{"formula": "NbTeSCl2", "sg": "Cm", "xc": "r2SCAN meta-GGA", "cell volume per atom [A^3/atom]": 26.1}
{"formula": "HgSO4", "sg": "C2/c", "xc": "r²SCANh", "computed minimum direct band gap [eV]": 3.74, "ρ [g/cm^3]": 6.09, "signed distance to the hull of all other phases (positive above) [meV/atom]": 31, "experiment": "HgSO4 (orthorhombic, Pmn21): density 6.47 g/cm³ (298 K)"}
{"formula": "FePO4", "sg": "C222_1", "xc": "r²SCAN+U", "largest local moment [μ_B]": 3.86, "volume magnetization μ0M [T]": 0.00, "energy gain of the FM state over the most stable alternative spin configuration [meV per magnetic atom]": -16, "experiment": "FePO4 (Pnma): ordered moment 4.15 μB (for Fe, at 2 K, by neutron diffraction, on a powder)"}
{"formula": "BaSrHf2O6", "sg": "Imm2", "xc": "r²SCAN+rVV10", "net magnetic moment μ [μB per atom]": 0.00}
{"formula": "triclinic Ag2Mo2O7", "xc": "r²SCANh", "computed Eg [eV]": 2.94, "experiment": "band gap 2.63 eV (diffuse reflectance)"}
{"formula": "Cu2CdSiS4", "sg": "I-42m", "xc": "HSE06 hybrid DFT", "computed Eg [eV]": 2.36, "experiment": "Cu2CdSiS4 (orthorhombic, Pmn21): band gap 2.45 eV"}
{"formula": "CuCl", "sg": "P-3", "xc": "r2SCAN meta-GGA", "E_f [eV per atom]": -0.57, "experiment": "CuCl (F-43m): formation enthalpy -137.2 kJ/mol"}
{"formula": "NbSeBr3", "sg": "P2/c", "xc": "r²SCAN+D4", "ρ [g/cm^3]": 4.70, "signed distance to the hull of all other phases (positive above) [meV/atom]": -4}
{"formula": "Ag2Ba3O6", "sg": "I4/mmm", "xc": "r2SCAN meta-GGA", "net magnetic moment μ [μB per atom]": 0.00}
{"formula": "ZnHfN2", "sg": "P6_3mc", "xc": "r²SCAN+rVV10", "cell volume per atom [A^3/atom]": 12.0}
{"formula": "TiSI", "sg": "Pmmn", "xc": "r²SCAN+rVV10", "ρ [g/cm^3]": 4.58, "atomization energy per atom [eV per atom]": 4.47, "N(EF) [per eV per atom]": 0.38}
{"formula": "gamma-LiBO2", "xc": "HSE06 hybrid DFT", "net magnetic moment μ [μB per atom]": 0.00}
{"formula": "CuMnO(SO4)", "sg": "C2/m", "xc": "r2SCAN meta-GGA", "net magnetic moment μ [μB per atom]": 0.50}
{"formula": "CaVO3", "sg": "Imma", "xc": "r2SCAN meta-GGA", "ρ [g/cm^3]": 4.32, "signed distance to the hull of all other phases (positive above) [meV/atom]": 7, "atomization energy per atom [eV per atom]": 6.07, "N(EF) [per eV per atom]": 0.29, "experiment": "CaVO3 (perovskite type, Pnma): density 4.291 g/cm³ (X-ray cell volume)"}
{"formula": "Ca2YH7", "sg": "P-3m1", "xc": "r²SCANh", "net magnetic moment μ [μB per atom]": 0.00}
{"formula": "TaSeS", "sg": "R3m", "xc": "r2SCAN meta-GGA", "computed Eg [eV]": 0.00, "experiment": "TaSeS (1T, P-3m1): band gap 0 eV (a metal, no gap)"}